Simulation summary

KInOSe [Pmm2] | PBE+D3 | density of states within about 0.2 eV of the Fermi level 0.134 states/eV per atom
In5N2P3 [Cm] | DFT-PBEsol (remark: doubtful: it relaxed to a cell whose proportions differ from the given one's by over 8%) | density of states within about 0.2 eV of the Fermi level 0.096 states/eV per atom
intermetallic Cu2MnSn [Cmcm], (100) plane strained biaxially by -0.75% | optB88-vdW | density of states within about 0.2 eV of the Fermi level 0.517 states/eV per atom | spin polarisation near the Fermi level -26.35 % | largest spin moment on one atom 3.360 μB [measured: unstrained Cu2MnSn (Heusler, Fm-3m): ordered moment 4.1 μB (for Mn)]
intermetallic NbAg [P4/nmm], (001) plane strained biaxially by +1% | revPBE | density of states within about 0.2 eV of the Fermi level 0.780 states/eV per atom | mean Fermi velocity 3.990 10⁵ m/s
SiPbN2F2 [Cmmm], 7.5 GPa | DFT-PBEsol (remark: doubtful) | density of states within about 0.2 eV of the Fermi level 0.101 states/eV per atom
CaGeCO [R3m] | DFT-PBEsol | density of states within about 0.2 eV of the Fermi level 1.097 states/eV per atom | mean Fermi velocity 1.679 10⁵ m/s
intermetallic AgCu4Al5 [C2/m] | DFT-PBE | density of states within about 0.2 eV of the Fermi level 0.222 states/eV per atom
SrTaO2Se [P4/mmm] | PW91 | density of states within about 0.2 eV of the Fermi level 0.309 states/eV per atom
tantalum niobium carbide (TaNb2C3) [Immm], uniaxial strain ε = -2.25% along [001] | DFT-PBEsol | density of states within about 0.2 eV of the Fermi level 0.330 states/eV per atom | energy relative to the unstrained cell 9.245 meV/atom | uniaxial stress, positive in tension -12.07 GPa
Co [Fm-3m] | DFT-PBE | density of states within about 0.2 eV of the Fermi level 1.183 states/eV per atom | mean Fermi velocity 3.708 10⁵ m/s | spin polarisation near the Fermi level -73.52 % | shear modulus (Hill average) 103.4 GPa | Young's modulus (Hill average) 267.4 GPa | elastic constant C11 296.4 GPa [measured: Young's modulus 199.7 GPa (β (fcc), 298 K), C11 225 GPa (298 K); Co (P63/mmc): shear modulus 76.5 GPa]
intermetallic MoFe [Cmme], uniaxial strain ε = -1% along [100] | DFT-PBE | density of states within about 0.2 eV of the Fermi level 0.755 states/eV per atom | spin polarisation near the Fermi level 5.47 % | largest spin moment on one atom 2.242 μB
Zr4TiN5 [R-3m], +1% biaxial strain in the (0001) plane | SCAN | density of states within about 0.2 eV of the Fermi level 0.339 states/eV per atom
barium titanium oxide (BaTi3O6) [P4/mmm] | DFT-PBEsol | density of states within about 0.2 eV of the Fermi level 0.412 states/eV per atom | spin polarisation near the Fermi level 62.10 %
manganese ruthenium cobalt germanide (MnRuCo2Ge2) [P-3m1] | revPBE | density of states within about 0.2 eV of the Fermi level 0.438 states/eV per atom | spin polarisation near the Fermi level 68.79 % | largest spin moment on one atom 3.146 μB
body-centered cubic La | PBE+D3 | density of states within about 0.2 eV of the Fermi level 2.654 states/eV per atom | mean Fermi velocity 3.256 10⁵ m/s
L12 PtCu3 | DFT-r2SCAN | density of states within about 0.2 eV of the Fermi level 0.413 states/eV per atom | shear modulus (Hill average) 59.29 GPa | Young's modulus (Hill average) 160.9 GPa | elastic constant C11 234.6 GPa | elastic constant C12 164.5 GPa | elastic constant C44 84.34 GPa